Simulation summary

Formula & Space group & Case & Functional & Remark & Result & experiment \\
\hline
AuPd2 & Immm & - & GGA-PBEsol & - & resistivity at 300 K 6.9 μΩ cm & - \\
GaZn2Ti3 & P-3m1 & - & LDA & - & formation energy -0.31 eV/atom & - \\
HgLaSbO & P4/nmm & - & MACE-MPA-0 (machine-learned potential) & - & volume 23.2 Å³/atom & - \\
α-Li2O & - & uniaxial [110] strain of +0.8% & PET-OMAD-S (machine-learned potential) & - & volume 8.0 Å³/atom & unstrained Li2O (Fm-3m): volume = 8.18 Å³/atom (diffraction) \\
CuCd2GaS4 & I-4 & - & HISS & - & volume 21.7 Å³/atom & - \\
HfTi4C4 & I4/m & - & PBEsol+DMFT & - & largest lasting moment of a d shell in the paramagnet 0.045 μB; largest instantaneous moment of a d shell 1.509 μB; mass enhancement of the quasiparticles 1.070 & - \\
Tl3MgBa & I-4m2 & - & HSE & - & elastic constant C33 54.40 GPa; elastic constant C44 13.71 GPa; Poisson's ratio (Hill average) 0.293; longitudinal speed of sound in a polycrystal 2.468 km/s; transverse speed of sound in a polycrystal 1.336 km/s; elastic Debye temperature 140.4 K & - \\
Hf2AgCu & P4/mmm & - & r²SCAN & - & computed band gap 0.00 eV & - \\
NbScO4 & C2/m & - & HSE06+BSE & - & binding energy of the lowest direct exciton 0.776 eV; energy of the lowest bright exciton 4.547 eV; refractive index at 589 nm with excitons 2.175 & - \\
Au4Ta & I4/m & - & r2SCAN+rVV10 & - & formation energy 0.01 eV/atom & - \\
AlCu2Ba & R-3m & - & LDA & - & density of states within about 0.2 eV of the Fermi level 0.517 states/eV per atom; mean Fermi velocity 5.577 10⁵ m/s & - \\
CuRh3Mg4 & R-3m & - & BEEF-vdW & - & volume 15.5 Å³/atom & - \\
AlGa2BP4 & I-42m & - & GGA-PBEsol & without LO-TO splitting & highest zone-center phonon 650 cm-1 & - \\
HfNbMo2 & Fm-3m & - & LDA & - & density of states within about 0.2 eV of the Fermi level 1.044 states/eV per atom; mean Fermi velocity 5.647 10⁵ m/s & - \\
PbInTe & R-3m & - & r2SCAN+rVV10 & - & density of states within about 0.2 eV of the Fermi level 0.163 states/eV per atom & - \\
InZnAuHf & F-43m & - & GGA-PBEsol & - & Drude plasma energy (mean over directions) 3.501 eV; resistivity times mean free path, ρλ (mean over directions) 23.99 10⁻¹⁶ Ω m²; Poisson's ratio (Hill average) 0.402; longitudinal speed of sound in a polycrystal 3.524 km/s; transverse speed of sound in a polycrystal 1.427 km/s; elastic Debye temperature 182.7 K & - \\